According to WC, HgZn₂S₃ in #156 has an effective mass of electrons of 0.10 m_0.

According to GGA-PBEsol, LaLiGe in P63mc has a ΔE_f of -0.7 eV atom⁻¹.

According to PBEsol+D3(BJ), antifluorite K₂S (at 3 GPa) has a calculated bandgap of 2.7 eV.

At the GGA-PBEsol level, PbSb2O6-type CaSb₂O₆ in #162 shows a C33 of 107.8 GPa, a C44 of 44.62 GPa, a ν_H of 0.282, a longitudinal sound speed in the polycrystalline material of 5.819 km/s, a speed of sound (shear waves, polycrystal) of 3.203 km/s and an elastic-constant Debye temperature T_D of 447.2 K.

According to GGA-PBEsol, Sc₃AgN in #221 has a ΔE_f of -1.0 eV atom⁻¹.

According to GW (G₀W₀@PBE), ordered Sc₀.₅In₀.₅N in #156 has a calculated min. direct gap of 2.101 eV.

According to GGA-PBEsol, NaNSe₃ in #167 has a softest optical mode frequency at q = 0 (negative if unstable) of -76.82 1/cm.

In experiments on IrSn (P63/mmc), the volume is 19.05 Å³/atom (diffraction). According to GGA-PBE, NiAs-type IrSn has a cell volume per atom of 20 Å³ per atom.